First-principles data

RPBE run on InGaN2 in P-4m2, +5.4% shear strain between [110] and [001] (remark: doubtful: the gap is so narrow that the bands may be crossed or inverted) finished: calculated lowest direct bandgap = 0.128 eV [lab value: In0.5Ga0.5N (alloy, wurtzite, P63mc): band gap 1.75 eV (film, 295 K, optical absorption)]